HSE06 hybrid DFT predicts that fluorite ZrO2 has a theoretical min. direct gap of 5.40 eV. In the lab, ZrO2 (monoclinic, P21/c) shows a smallest direct gap of 5.3 eV (electron energy loss spectroscopy). HSE06 hybrid DFT gives cubic CdYbCs2F6 (Fm-3m) a theoretical min. direct gap of 0.76 eV. HSE06 hybrid DFT gives CaLaNb2O3N3 (Pmc21) a theoretical min. direct gap of 3.05 eV and a ρ of 5.79 g/cm^3. r2SCAN+U gives monoclinic Rh2GaFeO6 (Pc) a theoretical min. direct gap of 1.45 eV and a theoretical band gap in the presence of spin-orbit coupling of 1.38 eV. HSEsol predicts that monoclinic Ti2Al2GeO9 (C2/c) has a theoretical min. direct gap of 4.64 eV, a ρ of 4.66 g/cm^3 and an E_compound − E_competing phases of 39 meV atom⁻¹. HSE06 hybrid DFT gives monoclinic MnCu2S2 (C2) a theoretical min. direct gap of 1.98 eV. HSE06 hybrid DFT predicts that tetragonal CuPN2 (I-42d) has a theoretical min. direct gap of 3.72 eV, a ρ of 5.30 g/cm^3 and an E_compound − E_competing phases of -13 meV atom⁻¹. HSE06 hybrid DFT predicts that tetragonal Hg2Ag2AsI2Br (P-4m2) has a theoretical min. direct gap of 1.09 eV and a theoretical band gap in the presence of spin-orbit coupling of 0.96 eV. HSE06 hybrid DFT gives trigonal Be13Cu2Te14 (P3m1) a theoretical min. direct gap of 2.18 eV. HSE06+D3 predicts that AgGaP2S6 (P-31c) has a theoretical min. direct gap of 2.24 eV, a ρ of 3.67 g/cm^3 and an E_compound − E_competing phases of 8 meV atom⁻¹. HSE06 hybrid DFT predicts that tetragonal AlZnRb2As2Br (I-4m2) has a theoretical min. direct gap of 1.34 eV. HSE06 hybrid DFT gives orthorhombic Bi4Ba3 (Fdd2) a theoretical min. direct gap of 0.62 eV.